Simulation summary

| Formula | Symmetry | System | expt. | Functional | Remark | Result |
|---|---|---|---|---|---|---|
| WB2 | R-3m, no. 166 | - | WB2 (P63/mmc): bulk modulus 349 GPa (powder, ultrasonic) | r2SCAN | - | bulk modulus 322 GPa |
| C2N2Te4 | P2_1/c, no. 14 | - | - | N12 | - | computed band gap 1.03 eV |
| Al3Ga3In2As8 | P3m1, no. 156 | -2.4% biaxial strain in the (10-10) plane, other dimensions held | - | HSE06 | - | computed band gap 1.18 eV |
| HgCs2Te2 | C2/m, no. 12 | - | - | HSE06 | - | computed band gap 2.25 eV |
| MoNi5 | P-62m | - | - | HSE06 | - | density of states within about 0.2 eV of the Fermi level 0.513 states/eV per atom |
| Pd3Te8 | R-3, no. 148 | - | - | MACE-MPA-0 (machine-learned potential) | - | bulk modulus 31 GPa |
| Cd2GeSe4 | Ama2, no. 40 | - | - | r2SCAN | - | density 5.176 g/cm³; mean distance to the nearest neighbour 2.458 Å; lattice constant a 7.916 Å; lattice constant b 8.035 Å; lattice constant c 12.37 Å |
| Co2FeSi | Fm-3m | +5.4% shear strain between [001] and [110] | - | PBEsol | doubtful: the average over energy may be far from the value at the Fermi level itself, and can even change the other way | density of states within about 0.2 eV of the Fermi level 1.213 states/eV per atom |